First-principles data

Crystal & Symmetry & System & Theory & Calculated band gap [eV] & observed \\
\hline
GaAlO3 & R3c & (11-20) surface, thickness t = 4.9 Å & HSE06@PBE & 3.7 & GaAlO3 (alloy, R-3c): band gap 6.45 eV (film, XPS energy-loss onset) \\
ordered In0.75Ga0.25N & P-43m & - & r2SCAN & 0.3 & - \\